Calculated properties

Calculations on the cesium magnesium tin selenide Cs$_{2}$MgSn$_{3}$Se$_{8}$ (P2$_{1}$2$_{1}$2$_{1}$) with vdW-DF3-opt2 yield a calculated least direct gap of 1.00 eV. Experimentally, it has a band gap of 1.92 eV (orthorhombic).
Calculations on L21 Co$_{2}$MnGe with vdW-DF2 yield a spin moment of Co of 1.02 μB and a spin moment of Mn of 3.02 μB. In the lab, it shows an ordered moment of 0.93 μB (for Co, XMCD) and an ordered moment of 3.25 μB (for Mn, XMCD).
Calculations on cubic perovskite BaZrO$_{3}$ with HSE06+D3 yield an electronic permittivity of 4.26. Experimentally, BaZrO3 (Pm-3m) has an electronic permittivity of 4.
With DFT-r2SCAN, we obtain for PrPt (Pnma) a formation energy of -1.21 eV per atom. As measured, PrPt (Cmcm) has a formation enthalpy of -206.9 kJ/mol (298 K, high temperature calorimetry).
Calculations on antifluorite Na$_{2}$Se (Fm$\bar{3}$m) with vdW-DF-cx yield a formation energy of -1.06 eV per atom. As measured, Na2Se (Fm-3m) has a formation enthalpy of -343 kJ/mol, or -1.18 eV/atom (cubic, 298 K).
With HSEsol, we obtain for the barium mercury sulfide Ba$_{2}$HgS$_{5}$ (Pnma) a calculated least direct gap of 2.67 eV.
Calculations on Mg$_{3}$Al$_{2}$Si$_{3}$O$_{12}$ garnet with PET-MAD, Reuss's bound at 300 K, on a structure that the potential relaxed and DFT didn't yield a bulk modulus of 158 GPa. As measured, it has a bulk modulus of 179 GPa (pyrope, single crystal, isothermal, static compression).
Calculations on ZB GaAs (on the r2SCAN structure) with r2SCAN0 yield a calculated band gap of 2.20 eV. Experimentally, it has a band gap of 1.42 eV (sphalerite, 298 K).
With G₀W₀@PBE, we obtain for demicheleite-(I) (BiSI) (Pnma) (on the r2SCAN+rVV10 structure) a calculated least direct gap of 2.51 eV. Measurements on it find a smallest direct gap of 1.63 eV (room-temperature photoluminescence peak).
Calculations on Aurivillius-phase SrBi$_{2}$Nb$_{2}$O$_{9}$ (Cmc2$_{1}$) with r2SCAN+D4 yield a lattice constant a of 24.842 Å, a lattice constant b of 5.554 Å and a lattice constant c of 5.564 Å. When it is measured, a = 25, b = 5.506, c = 5.506 Å (diffraction, on the paper's own axes).
Calculations on η-AuSn4 (Ccce) with MACE-MPA-0 (a learned potential that was trained on PBE), at its own relaxed structure and not DFT's yield a volume of 26.2 Å³ per atom. Measurements on AuSn4 (Aea2) find a volume of 24.84 Å³/atom (diffraction).
With vdW-DF-cx, we obtain for A15 Zr$_{3}$Au (Pm$\bar{3}$n) a volume of 20.3 Å³ per atom. In the lab, it shows a volume of 20.64 Å³/atom (diffraction).
Calculations on NaCl-type BaS with revPBE yield a static dielectric constant of 16.3. In experiments on it, the static permittivity is 11.3.
With vdW-DF-cx, we obtain for T′-Nd$_{2}$CuO$_{4}$ (remark: 4f moments left out) a magnetic moment of 0.00 μB per atom.
With B3LYP, we obtain for rhombohedral SbI$_{3}$ (remark: it relaxed far from the starting structure) a volume of 85.9 Å³ per atom. Measurements on SbI3 (R-3) find a volume of 42.20 Å³/atom (diffraction).
With DFT-r2SCAN, we obtain for the lanthanum zirconium sulfide La$_{2}$ZrS$_{5}$ (Pnma) a volume of 22.2 Å³ per atom. Measurements on La2ZrS5 (Pnma) find a volume of 21.71 Å³/atom (100 K, diffraction).
With PBE0, we obtain for Zn$_{3}$P$_{2}$S$_{8}$ (P$\bar{4}$n2) (on the r2SCAN structure) a calculated band gap of 4.19 eV. In experiments on it, the band gap is 3.12 eV (optical).
Calculations on Ag$_{2}$GeS$_{3}$ (Cmc2$_{1}$) with SCAN yield a formation energy of -0.28 eV per atom. In the lab, it shows a formation enthalpy of -0.342 eV/atom (298 K, EMF).
With DFT-r2SCAN, we obtain for TiOCl (Pmmn) a formation energy of -2.63 eV per atom. When it is measured, the formation enthalpy is -180 kcal/mol (298 K).
Calculations on paraelectric SbSI (on the r2SCAN+rVV10 structure) with r2SCAN+rVV10 with independent particles and G0W0's gap yield an electronic permittivity of 9.15. As measured, SbSI (phase not stated) has an electronic permittivity of 10 (along c, 295 K).
With PBE0, we obtain for orpiment (As2S3) (P21/c) a calculated band gap of 3.83 eV. Measurements on As2S3 (P21/c) find a band gap of 2.5 eV (monoclinic).
Calculations on B2 ScAg (Pm$\bar{3}$m) with DFT (LDA) yield a volume of 18.6 Å³ per atom. In the lab, it shows a volume of 19.86 Å³/atom (diffraction).
With OFR2, we obtain for hexagonal WC a longitudinal speed of sound of 7.05 km/s, a transverse speed of sound of 4.27 km/s and a Debye temperature of 641 K. When it is measured, the longitudinal speed of sound is 7.18 km/s (ceramic, 98.5% dense, sound velocity measurement), the transverse speed of sound is 4.18 km/s (ultrasonic) and the Debye temperature is 617 K (from elastic constants, per gram-atom basis, average or preferred value).
With revTPSS, we obtain for the rubidium copper titanium sulfide Rb$_{2}$Cu$_{2}$TiS$_{4}$ (P4$_{2}$/mcm) a lattice constant a of 5.562 Å and a lattice constant c of 13.292 Å. In experiments on it, a = 5.605, c = 13.154 Å (153 K, diffraction).
With LAK, we obtain for Na$_{6}$Si$_{3}$OS$_{8}$ (P2$_{1}$/c) a calculated least direct gap of 4.37 eV.
With r2SCANh, we obtain for GdRh2Si2 (I4/mmm) (remark: in its own antiferromagnetic order) a magnetic moment of 0.00 μB per atom.
With DFT (LDA), we obtain for SrFe2As2 (I4/mmm) a spin moment of Fe of 0.00 μB. Measurements on it find an ordered moment of 0.94 μB (for Fe).
With DFT-r2SCAN, we obtain for Ni3V2O8 (Cmce) a lattice constant a of 5.876 Å, a lattice constant b of 11.369 Å and a lattice constant c of 8.194 Å. In experiments on it, a = 5.934, b = 11.383, c = 8.238 Å (299 K, diffraction, on the paper's own axes).
Calculations on the ytterbium cadmium sulfide Yb$_{2}$CdS$_{4}$ (Fd$\bar{3}$m) with vdW-DF2 yield a spin moment of Yb of 0.49 μB.
Calculations on rocksalt YbSe (Fm$\bar{3}$m) with SCAN yield an elastic constant C33 of 155 GPa, an elastic constant C44 of 32.1 GPa and an elastic constant C66 of 32.1 GPa.
With DFT-r2SCAN, we obtain for fluorite ThO$_{2}$ a formation energy of -4.20 eV per atom. When it is measured, the formation enthalpy is -292 kcal/mol (298 K).
Calculations on the V-Au compound VAu$_{2}$ (Cmcm) with PET-OMATPES (a learned potential that was trained on r2SCAN), at its own relaxed structure and not DFT's (remark: in space group I4/mmm) yield a formation energy of -0.07 eV per atom.